DFT results

Within r2SCAN, Ti3C2N in Immm is found to have a volume per atom of 9.9 A^3/atom.
Within r2SCAN, antiperovskite Mg3AsN is found to have a volume per atom of 14.9 A^3/atom.
Within r2SCAN, Sr7Pb3N2 in No. 53 is found to have a volume per atom of 29.7 A^3/atom.
In3GaN4 in Cm was studied in r2SCAN, where its volume per atom equals 14.5 A^3/atom.
Within r2SCAN, BaMg4Si2 in No. 65 is found to have a volume per atom of 23.7 A^3/atom.
ZnInAlO4 in No. 63 was studied in r2SCAN, where its volume per atom equals 11.5 A^3/atom.
In experiments on BaSF (C2/m), the volume is 22.68 Å³/atom (293 K, diffraction). BaSF in No. 12 was studied in r²SCAN+rVV10, where its volume per atom equals 22.4 A^3/atom.
Within r²SCANh, Rb2TiCl4F2 in No. 12 is found to have a volume per atom of 25.9 A^3/atom.
Within r²SCAN+U, Li3FeV4O12 in No. 1 is found to have a volume per atom of 11.9 A^3/atom.
When C3O6N8 (P21212) is measured, the volume is 12.33 Å³/atom (130 K, diffraction). Within r²SCAN+rVV10, C3O6N8 in No. 18 is found to have a volume per atom of 11.8 A^3/atom.
Sr6Nb7O21 in No. 148 was studied in r²SCAN+rVV10, where its volume per atom equals 13.2 A^3/atom.
PbSn4Te5 in No. 139 was studied in r²SCAN+rVV10, where its volume per atom equals 32.2 A^3/atom.
Within r2SCAN, SrS2 in I4/mcm is found to have a volume per atom of 24.0 A^3/atom.
Within r2SCAN, Lu2Mo4O15 in No. 14 is found to have a volume per atom of 15.4 A^3/atom.
Within r²SCAN+rVV10, Ba3Bi2NbO9 in No. 12 is found to have a volume per atom of 15.9 A^3/atom.
Within r2SCAN, Tl2Cu2SnTe4 in Ibam is found to have a volume per atom of 30.7 A^3/atom.
Ta2W in No. 139 (without spin polarization) was studied in r2SCAN, where its volume per atom equals 17.2 A^3/atom.
Sr3Al2As4 in No. 62 was studied in HSEsol, where its volume per atom equals 25.8 A^3/atom.
Within r2SCAN, NdGaC in C2/m is found to have a volume per atom of 19.2 A^3/atom.
Be2Si2Bi3P in C2 was studied in r²SCAN+rVV10, where its volume per atom equals 23.9 A^3/atom.
Within r2SCAN, SrSm2O4 in No. 227 is found to have a volume per atom of 17.9 A^3/atom.
Hf3MnCo8 in No. 160 was studied in r2SCAN, where its volume per atom equals 13.2 A^3/atom.
Bi3W2AsO12 in No. 1 was studied in r2SCAN, where its volume per atom equals 13.9 A^3/atom.
Within r2SCAN, Ba2Al3Si in No. 25 is found to have a volume per atom of 29.7 A^3/atom.